Formula  Space group  Case  Method  Remark  Result  measured
ordered Ba$_{0.5}$Sr$_{0.5}$HfO$_{3}$  #123  -  CHGNet 0.3.0 (machine-learned potential)  -  G$_{H}$ 79.58 GPa; isotropic Young's modulus in the Voigt–Reuss–Hill (VRH) scheme 204.2 GPa; isotropic Poisson ratio (VRH) 0.283; longitudinal wave velocity of the polycrystalline aggregate 5.832 km s⁻¹; transverse acoustic velocity v$_{T}$ in polycrystalline form 3.207 km s⁻¹; θ$_{D}$^el 435.9 K  -
ZrVN$_{2}$  #123  -  MACE-MPA-0 (machine-learned potential)  -  K$_{0}$ 230 GPa  -
ZrO$_{2}$  #29  -  GW (G₀W₀@PBE)  -  theoretical band-gap energy 5.4 eV  ZrO2 (phase not stated): band gap = 5.8 eV (gate oxide)
NiBr$_{2}$  #166  (0001) in-plane biaxial strain of +0.8%  LDA  -  maximum site-projected spin moment 1.338 μB  unstrained NiBr2 (CdCl2 type, R-3m): ordered moment = 2 μB (for Ni)
ordered Sr$_{0.5}$Ca$_{1.5}$HgSn  #115  -1.5% [001] uniaxial strain  PET-MAD-S 1.6 (machine-learned potential)  -  strain energy 1.711 meV/atom; uniaxial tensile stress (negative in compression) -1.256 GPa  -
B2 NiSi  -  -  RPBE  doubtful: it includes the strain energy of another functional's geometry  E$_{f}$ -0.3 eV per atom  NiSi (Pnma): formation enthalpy = -86.3 kJ/mol
ordered InSe$_{0.5}$S$_{0.5}$  #187  -1% [11-20] uniaxial strain  PBE+D3(BJ)  -  theoretical band-gap energy 0.6 eV  -
ordered Ta$_{0.5}$Nb$_{0.5}$Co$_{2}$  #187  -  SevenNet-0 (machine-learned potential)  -  atomic volume 13 Å^3/atom  -
ordered Sc$_{0.75}$Ga$_{0.25}$N  #166  -  r²SCAN  -  theoretical band-gap energy 0.9 eV  -
Sc3Zn2CdGa3O12  Cm  -3% uniaxial strain along [010]  HSE06  -  theoretical E$_{g}$^dir 3.867 eV  -
KMn4Fe3O12  Im-3  -  PBE+U  -  magnetic moment per atom 0.1 μB per atom  -
GaSc$_{3}$O$_{6}$  #146  -  PBEsol  -  atomic volume 11 Å^3/atom  -
FeVSbO$_{6}$  #102  -  r²SCAN  -  magnetic moment per atom 0.4 μB per atom  -
CsHgNiF$_{6}$  #74  -  r²SCAN  -  maximum site-projected spin moment 2.170 μB  -
LaAgO2  P-6m2  -4.5% biaxial strain in the (0001) plane  PET-OMat-S (machine-learned potential)  -  atomic volume 17 Å^3/atom  -
ordered Hf$_{0.25}$Zr$_{0.5}$Ti$_{0.25}$O$_{2}$  #6  (010) in-plane biaxial strain of -1%  MACE-MPA-0 (machine-learned potential)  -  strain energy 2.048 meV/atom; average in-plane stress (tensile positive) -2.836 GPa  -